DFT results

1. B$_4$PAsSb$_2$ (R3m, #160): DFT-PBEsol bulk elastic modulus 124 GPa
2. La3InS6 (R3): SCAN+rVV10 mean atomic volume 27.2 Å³/atom [experiment: La3InS6 (P21212): volume = 24.05 Å³/atom (diffraction)]
3. K$_2$AgRhH$_6$ (P$\bar{3}$m1, #164): PET-OMAD-S (machine-learned potential) c$_{44}$ 4.98 GPa, Hill-averaged Poisson ratio 0.278
4. GaAl$_6$BN$_8$ (F$\bar{4}$3m, #216), at 4.5 GPa: DFT-PBEsol min. optical phonon freq. at Γ (imag. as negative) 180.6 cm^-1, mean phonon thermal conductivity κ$_{ph}$ at a temperature of 300 K 55.10 W m⁻¹ K⁻¹, average lattice thermal conductivity of the isotopically pure crystal at 300 K 56.90 W m⁻¹ K⁻¹
5. VRhGa (I4mm, #107): DFT-PBEsol Debye temperature (elastic) 407.8 K
6. SbInSe$_2$ (Cm, #8): BEEF-vdW m$_h$* (harmonic average over directions) 0.266 mₑ
7. Ga$_2$Al$_2$BN$_5$ (Imm2, #44): MACE-MPA-0 (machine-learned potential) formation energy per atom -0.84 eV per atom
8. MgHgZn$_2$Te$_4$ (P3m1, #156), -3% biaxial strain in the (0001) plane: PET-OMat-S (machine-learned potential) min. optical phonon freq. at Γ (imag. as negative) 15.74 cm^-1
9. AgInTe$_2$ (P3m1, #156): r2SCAN+SOC DOS within ~0.2 eV of E$_F$ 0.115 states/eV per atom
10. K3F2Br (Immm), +4.5% uniaxial strain along [100]: DFT-r2SCAN min. optical phonon freq. at Γ (imag. as negative) 47.04 cm^-1, relative permittivity ε$_r$ (electronic contribution, averaged over directions) 2.134, isotropically averaged refractive index n(λ → ∞) 1.461
11. Au$_2$Al$_2$SeS$_3$ (Cm, #8): DFT-PBEsol electron effective mass m* 0.40 mₑ
12. BaMg$_3$La$_2$ (P4/mmm, #123), -4.5% uniaxial strain along [110]: HISS min. optical phonon freq. at Γ (imag. as negative) 54.51 cm^-1